Computed values

Task: estimate the B3LYP result for Ce3Ga3Ge2O10S3 (P-62c).
Answer: formation energy -2.38 eV per atom

Task: estimate the r²SCAN, corrected for spin-orbit coupling result for L12 YPt3 (Pm-3m).
Answer: formation energy -1.01 eV per atom
Experiment gives YPt3 (Pm-3m) a formation enthalpy of -347.6 kJ/mol (direct synthesis calorimetry).